At the WC level, LiInHf2O6 (R3) (-2% uniaxial strain along [0001]) shows a calculated E_gap of 3.78 eV.
At the RPBE level, cubic ZrO2 (Fm-3m) (at 3 GPa) shows a calculated E_gap of 3.35 eV. Measurements on ZrO2 (cubic fluorite, Fm-3m) at ambient pressure find a band gap of 5.8 eV (indirect).
According to DFT (PBEsol), TiSSe (No. 186) has a calculated E_gap of 0.00 eV.
At the MS2 level, lanthanum dihydride (No. 225) (lattice fixed to that of LuH₂) shows a calculated E_gap of 0.00 eV.
At the r2SCAN meta-GGA level, wurtzite beryllium oxide ((0001)-plane biaxial strain: -1%) shows a calculated E_gap of 8.51 eV. Experiment gives unstrained BeO (wurtzite, P63mc) a band gap of 10.6 eV.
According to DFT (PBEsol), PbTiSb₂ (lead titanium antimonide) (No. 160) (uniaxial [0001] strain of -3.6%, laterally clamped) has a calculated E_gap of 0.00 eV.
According to PBE0, SiGe (Amm2) (+2.4% biaxial strain in the (100) plane) has a calculated E_gap of 1.28 eV. Experimentally, Si0.5Ge0.5 (alloy, amorphous) has an optical gap of 1.45 eV (film, hydrogenated a-Si,Ge:H, about 50 at.% Ge, glow discharge, Tauc plot).
According to DFT (PBE), ordered Ge₀.₁Si₀.₉ (No. 160) has a calculated E_gap of 0.55 eV.